Computed values

## Sb2Te3 (space group R-3m)
DFT (PBEsol) results
average volume per atom: 31.5 A^3/atom
experiment: volume 31.97 Å³/atom (302 K, diffraction)

## Co3Cu5 (space group P4/mmm)
DFT (PBEsol) results
heat of formation: 0.06 eV per atom

## ZrTi3CrMn3Fe4 (space group Cm), (10-1) surface
r2SCAN meta-GGA results
specific surface energy: 2.46 J/m²

## alpha-BeSO4
derived from diffusion Monte Carlo on cohesion (with LDA's fixed nodes) and from the RPA on formation and cohesion (on r2SCAN's orbitals) results
RPA underbinding in the cohesive energy: 0.28 eV per atom

## Rh2O3(II)-type Ga2O3
r2SCAN meta-GGA results
magnetization M: 0.00 μ_B/atom

## Te4S3O13 (space group Pm)
the learned potential PET-MAD, at its own relaxed structure and not DFT's results
mean atomic volume of the MLFF-optimized structure: 15.65 A^3/atom
formation energy from a machine learning potential at its own optimized geometries: -1.078 eV per atom
machine-learned force field energy above the hull of competing phases at MLFF-optimised geometries: 33 meV atom⁻¹

## CaTiSe2 (space group P3)
the learned potential PET-MAD, at its own relaxed structure and not DFT's results
mean atomic volume of the MLFF-optimized structure: 21.96 A^3/atom
formation energy from a machine learning potential at its own optimized geometries: -1.710 eV per atom
machine-learned force field energy above the hull of competing phases at MLFF-optimised geometries: 106 meV atom⁻¹

## Sc2NiPt2Si2 (space group Pbam)
r2SCAN meta-GGA results
incompressibility: 173 GPa

## LaRhWO6 (space group P2_1/c), without spin polarization
r2SCAN meta-GGA results
crystal density: 7.61 g/cm³
cohesive energy of the solid: 6.23 eV per atom

## Li3NbTe4 (space group P-43m), (100)-oriented surface
r2SCAN+rVV10 results
specific surface energy: 0.27 J/m²

## PaTe2 (space group P-3m1)
r2SCAN+rVV10 results
remark: the magnetic order is undecided
max. atomic moment: 1.02 μB
net magnetization: 0.00 T
lowest energy among non-FM spin configurations, referenced to FM: -1 meV per magnetic atom

## ThZr5Ni2 (space group P21/m)
r2SCAN meta-GGA results
magnetization M: 0.00 μ_B/atom

## LiTaWN4 (space group Pmn21)
r2SCAN meta-GGA results
average volume per atom: 13.0 A^3/atom

## Li7O2 (space group I4/mmm)
r2SCAN meta-GGA results
heat of formation: -1.17 eV per atom

## monoclinic HfO2 (space group P21/c)
r2SCAN meta-GGA results
incompressibility: 207 GPa
experiment: bulk modulus 195 GPa (X-ray diffraction under pressure)

## Mn3SnC (space group Pm-3m)
r2SCAN meta-GGA results
incompressibility: 94 GPa